Br3GaRb in C2/m, monoclinic
functional: DD-r²SCANH
theoretical smallest direct gap: 5.741 eV

AgBiBr6Li2 in R3, rhombohedral, under biaxial strain of +3% in the (0001) plane, other dimensions fixed
functional: mTASK
theoretical smallest direct gap: 3.945 eV

AlGaSSe2 in Cc, monoclinic, -4.5% equibiaxial strain in (001)
functional: r2SCAN meta-GGA
theoretical smallest direct gap: 2.691 eV

RuPSe in P21/c, on the lattice of RuAsSe
functional: CAM-B3LYP
theoretical smallest direct gap: 3.957 eV

BaTa2O6 in P4/mmm
functional: HSE06 hybrid DFT
theoretical smallest direct gap: 4.011 eV
experiment: BaTa2O6 (tetragonal, P4/mbm): band gap 3.8 eV

ordered CdS0.75Se0.25 in Pmm2, orthorhombic
functional: mBEEF
theoretical smallest direct gap: 1.618 eV

Al2CsRbS4 in C2, monoclinic
functional: HSE06 hybrid DFT
theoretical smallest direct gap: 4.444 eV

GeSe in P3m1, trigonal
functional: HSE06 hybrid DFT
theoretical smallest direct gap: 1.442 eV
experiment: GeSe (Pnma): smallest direct gap 1.15 eV (single crystal, room-temperature absorption)

Al2As2BiGa in I-4m2, tetragonal, at the lattice parameters of GaAl2As2Sb
functional: HSE06 hybrid DFT
theoretical smallest direct gap: 1.189 eV

Al2BiLaO6 in R3, rhombohedral, +3% equibiaxial strain in (0001)
functional: HSE06 hybrid DFT
theoretical smallest direct gap: 4.490 eV

ordered Sn0.25Si0.75 in Pmmn, orthorhombic, -1.5% equibiaxial strain in (010)
functional: r2SCAN meta-GGA
theoretical smallest direct gap: 0.450 eV

GeGa2O4 in Ama2, +2% biaxial strain in the (010) plane
functional: HSE06 hybrid DFT
theoretical smallest direct gap: 4.631 eV